First-principles data

At the SCAN level, Hg1 K1 Rb1 Te1 (F4̄3m, no. 216) shows a cell volume per atom of 37 Å^3/atom. At the DFT (PBEsol) level, Pd5 Ru1 Si4 Ta2 (I4/mmm, no. 139) shows a cell volume per atom of 14 Å^3/atom. At the DFT (LDA) level, Se2 Sn1 Te2 Zn2 (P2, no. 3) (external pressure of 6 GPa) shows a cell volume per atom of 24 Å^3/atom. At the DFT (r2SCAN) level, Ca1 Ga1 Li1 Ni1 (R3m, no. 160) shows a cell volume per atom of 19 Å^3/atom. At the PET-OMAD-S (machine-learned potential) level, Ge1 Si3 Ta1 W1 (P4mm, no. 99) shows a cell volume per atom of 14 Å^3/atom. At the hybrid DFT (HSE06) level, CsFeF6 (R-3m) shows a cell volume per atom of 18 Å^3/atom. According to EAM (force field), Ti3W5 (Cmmm) has a cell volume per atom of 16 Å^3/atom. According to PET-OMat-S (machine-learned potential), lead metavanadate (PbV₂O₆) (C2/m, no. 12) has a cell volume per atom of 17 Å^3/atom. At the SCAN+rVV10 level, Ca1 Ga1 Ti1 Zn1 (F4̄3m, no. 216) shows a cell volume per atom of 19 Å^3/atom. At the PET-MAD-S 1.6 (machine-learned potential) level, Al3 As1 N2 (I4̄m2, no. 119) shows a cell volume per atom of 14 Å^3/atom. At the DFT (r2SCAN) level, C1 N1 Nb2 Ta2 (P3m1, no. 156) (biaxial ε∥ = -1%, (112̄0) plane) shows a cell volume per atom of 14 Å^3/atom. At the TM level, Ga6 Sc1 Y2 (P6/mmm, no. 191) (remark: doubtful: it relaxed to a cell whose proportions differ from the given one's by over 8%) shows a cell volume per atom of 19 Å^3/atom. At the MACE-MPA-0 (machine-learned potential) level, copper aluminium diselenide (CuAlSe₂) (P4₂/m, no. 84) (biaxial ε∥ = +0.75%, (001) plane) shows a cell volume per atom of 27 Å^3/atom. Experimentally, unstrained CuAlSe2 (I-42d) has a volume of 21.54 Å³/atom (diffraction). According to DFT (LDA), Ga2 Ge1 Te1 (I4̄2d, no. 122) has a cell volume per atom of 26 Å^3/atom. At the hybrid DFT (HSE06) level, NaGaAs (C2/m) (at 3 GPa) shows a cell volume per atom of 22 Å^3/atom. According to rev-vdW-DF2, Sb1 Sc1 Sn1 Te4 (R3m, no. 160) has a cell volume per atom of 31 Å^3/atom. At the DFT (r2SCAN) level, B1 calcium selenide (uniaxial strain ∥ [111]: +0.5%) shows a cell volume per atom of 26 Å^3/atom. According to DFT (PBEsol), Al1 B1 In2 P2 Sb2 (P1, no. 1) has a cell volume per atom of 24 Å^3/atom. At the DFT (r2SCAN) level, ordered Pd₃In₁.₅Ga₀.₅Mg (Cmmm, no. 65) shows a cell volume per atom of 16 Å^3/atom. At the DFT (r2SCAN) level, Ga1 La1 Mg1 Zn2 (I4̄m2, no. 119) shows a cell volume per atom of 21 Å^3/atom. According to BEEF-vdW, In1 Na1 Te2 (P3̄m1, no. 164) has a cell volume per atom of 32 Å^3/atom. Measurements on In1 Na1 Te2 (I4/mcm) find a volume of 31.53 Å³/atom (diffraction). According to Stillinger-Weber (force field), CdHgZn4Se2Te4 (P2) (remark: doubtful: it relaxed to a cell whose proportions differ from the given one's by over 8%) has a cell volume per atom of 26 Å^3/atom. At the DFT (r2SCAN) level, As1 Bi1 La3 Sb1 (C2/c, no. 15) shows a cell volume per atom of 34 Å^3/atom. According to mBEEF, thallium bismuth sulfide (TlBiS₂) (R3̄m, no. 166) has a cell volume per atom of 28 Å^3/atom. When TlBiS2 (R-3m) is measured, the volume is 26.59 Å³/atom (295 K, diffraction).